* SiGeS2Se2 in P1, no. 1: LDA density 3.851 g/cc, mean nearest-neighbor separation 2.194 angstrom, unit-cell parameter a 5.991 angstrom, cell length b 6.011 angstrom, length of lattice vector c 7.817 angstrom, mean interatomic distance between germanium and its 4 nearest neighbouring atoms 2.298 angstrom
* Ba3Zn3AsPTeO14 in P3: PBE density 5.006 g/cc, mean nearest-neighbor separation 1.897 angstrom, unit-cell parameter a 8.712 angstrom, length of lattice vector c 5.377 angstrom, mean interatomic distance between phosphorus and its 4 nearest neighbouring atoms 1.561 angstrom, mean interatomic distance between arsenic and its 4 nearest neighbouring atoms 1.724 angstrom
* Hf4Zr2C5N in Pm, no. 6: PBEsol density 10.96 g/cc, mean nearest-neighbor separation 2.291 angstrom, unit-cell parameter a 5.647 angstrom, cell length b 3.260 angstrom, length of lattice vector c 7.985 angstrom, angle between the a and c axes of the conventional cell 90.04 deg
* Sc3YIn2Al3N9 in P31m, no. 157: PBEsol density 5.601 g/cc, mean nearest-neighbor separation 2.152 angstrom, unit-cell parameter a 5.421 angstrom, length of lattice vector c 7.694 angstrom, mean interatomic distance between indium and its 6 nearest neighbouring atoms 2.311 angstrom, mean interatomic distance between yttrium and its 6 nearest neighbouring atoms 2.334 angstrom
* HfTiSi8C10 in Cm, no. 8: PBE density 4.211 g/cc, mean nearest-neighbor separation 1.910 angstrom, unit-cell parameter a 5.458 angstrom, cell length b 16.05 angstrom, length of lattice vector c 5.457 angstrom, angle between the a and c axes of the conventional cell 109.5 deg
* CuAgAl2S4 in I-4, no. 82: PBE density 3.644 g/cc, mean nearest-neighbor separation 2.319 angstrom, unit-cell parameter a 5.518 angstrom, length of lattice vector c 10.59 angstrom, mean interatomic distance between copper and its 4 nearest neighbouring atoms 2.352 angstrom, mean interatomic distance between silver and its 4 nearest neighbouring atoms 2.532 angstrom
* Bi4Se3Te3 in C2/m, no. 12: r2SCAN+D3(BJ) density 7.542 g/cc, mean nearest-neighbor separation 2.955 angstrom, unit-cell parameter a 20.43 angstrom, cell length b 4.269 angstrom, length of lattice vector c 7.396 angstrom, angle between the a and c axes of the conventional cell 96.50 deg
* Li2NbOsO6 in R-3, no. 148: PBEsol density 6.299 g/cc, mean nearest-neighbor separation 1.957 angstrom, unit-cell parameter a 5.135 angstrom, length of lattice vector c 13.61 angstrom, mean interatomic distance between osmium and its 6 nearest neighbouring atoms 1.941 angstrom, mean interatomic distance between niobium and its 6 nearest neighbouring atoms 1.977 angstrom
* SnSi3Ge3C in Cm, no. 8: r2SCAN density 4.546 g/cc, mean nearest-neighbor separation 2.232 angstrom, unit-cell parameter a 12.70 angstrom, cell length b 3.812 angstrom, length of lattice vector c 6.627 angstrom, angle between the a and c axes of the conventional cell 99.69 deg
* NaLiNb2O6 in R3: PBEsol density 4.564 g/cc, mean nearest-neighbor separation 1.957 angstrom, unit-cell parameter a 5.336 angstrom, length of lattice vector c 13.80 angstrom, mean interatomic distance between lithium and its 6 nearest neighbouring atoms 2.205 angstrom, mean interatomic distance between sodium and its 6 nearest neighbouring atoms 2.400 angstrom
* Na3LiTa4O12 in R32, no. 155: r2SCAN density 7.123 g/cc, mean nearest-neighbor separation 2.041 angstrom, unit-cell parameter a 5.426 angstrom, length of lattice vector c 27.20 angstrom, mean interatomic distance between lithium and its 3 nearest neighbouring atoms 2.154 angstrom, mean interatomic distance between sodium and its 3 nearest neighbouring atoms 2.318 angstrom
* MgZn4CdO6 in Cm, no. 8: PBEsol density 5.469 g/cc, mean nearest-neighbor separation 1.987 angstrom, unit-cell parameter a 5.719 angstrom, cell length b 9.911 angstrom, length of lattice vector c 5.294 angstrom, angle between the a and c axes of the conventional cell 90.11 deg
* Si2GeN4 in Imma: PBEsol density 4.955 g/cc, mean nearest-neighbor separation 1.827 angstrom, unit-cell parameter a 5.584 angstrom, cell length b 5.605 angstrom, length of lattice vector c 7.915 angstrom, mean interatomic distance between germanium and its 4 nearest neighbouring atoms 1.958 angstrom
* ScIn2Al3Mg3O12 in Cm, no. 8: r2SCAN density 4.449 g/cc, mean nearest-neighbor separation 1.934 angstrom, unit-cell parameter a 5.662 angstrom, cell length b 9.806 angstrom, length of lattice vector c 8.553 angstrom, angle between the a and c axes of the conventional cell 102.7 deg
* rhombohedral GaLaO3 in R-3c: r2SCAN density 7.229 g/cc, mean nearest-neighbor separation 2.066 angstrom, unit-cell parameter a 5.531 angstrom, length of lattice vector c 13.35 angstrom, mean interatomic distance between lanthanum and its 3 nearest neighbouring atoms 2.428 angstrom [observed: a = 5.579, c = 13.54 Å (high-temperature, LaAlO3 type, high-temperature phase, hexagonal axes); GaLaO3 (perovskite, Pnma): density = 7.208 g/cm³ (from unit-cell volume)]
* Rb4SeS in P4/mmm, no. 123: PBE density 2.967 g/cc, mean nearest-neighbor separation 3.433 angstrom, mean interatomic distance between selenium and its 8 nearest neighbouring atoms 3.483 angstrom, mean interatomic distance between sulfur and its 8 nearest neighbouring atoms 3.422 angstrom
* MgCd3Zn2O6 in Cm, no. 8: PBEsol density 7.090 g/cc, mean nearest-neighbor separation 2.130 angstrom, unit-cell parameter a 10.05 angstrom, cell length b 4.525 angstrom, length of lattice vector c 6.328 angstrom, angle between the a and c axes of the conventional cell 106.8 deg
* chalcopyrite cadmium tin phosphide: PBE density 4.646 g/cc, mean nearest-neighbor separation 2.561 angstrom, unit-cell parameter a 5.979 angstrom, length of lattice vector c 11.72 angstrom, mean interatomic distance between phosphorus and its 4 nearest neighbouring atoms 2.572 angstrom [observed: density = 4.85 g/cm³ (chalcopyrite, 298 K, X-ray), a = 5.9, c = 11.513 Å (X-ray diffraction)]
* Ta4NbVC2N4 in P3m1: PBE density 12.15 g/cc, mean nearest-neighbor separation 2.205 angstrom, unit-cell parameter a 2.961 angstrom, length of lattice vector c 17.06 angstrom, mean interatomic distance between niobium and its 6 nearest neighbouring atoms 2.248 angstrom, mean interatomic distance between vanadium and its 6 nearest neighbouring atoms 2.164 angstrom
* Zr2NbC3 in Immm: PBE density 6.954 g/cc, mean nearest-neighbor separation 2.295 angstrom, unit-cell parameter a 3.271 angstrom, cell length b 4.627 angstrom, length of lattice vector c 9.825 angstrom, mean interatomic distance between zirconium and its 6 nearest neighbouring atoms 2.328 angstrom
* LaEuP2O8 in I-4m2, no. 119: PBEsol density 5.069 g/cc, mean nearest-neighbor separation 1.695 angstrom, unit-cell parameter a 7.119 angstrom, length of lattice vector c 6.215 angstrom, mean interatomic distance between phosphorus and its 4 nearest neighbouring atoms 1.551 angstrom
* Hf2Zr2NbC3N2 in Imm2: r2SCAN density 9.577 g/cc, mean nearest-neighbor separation 2.276 angstrom, unit-cell parameter a 3.257 angstrom, cell length b 4.570 angstrom, length of lattice vector c 16.23 angstrom, mean interatomic distance between hafnium and its 6 nearest neighbouring atoms 2.295 angstrom
* Ti6BGa2 in P-62m, no. 189: PBEsol density 5.418 g/cc, mean nearest-neighbor separation 2.509 angstrom, unit-cell parameter a 6.936 angstrom, length of lattice vector c 3.218 angstrom, mean interatomic distance between gallium and its 9 nearest neighbouring atoms 2.693 angstrom
* Al4P2AsSb in Pmm2, no. 25: PBEsol density 3.310 g/cc, mean nearest-neighbor separation 2.433 angstrom, unit-cell parameter a 4.022 angstrom, cell length b 8.054 angstrom, length of lattice vector c 5.677 angstrom, mean interatomic distance between aluminum and its 4 nearest neighbouring atoms 2.466 angstrom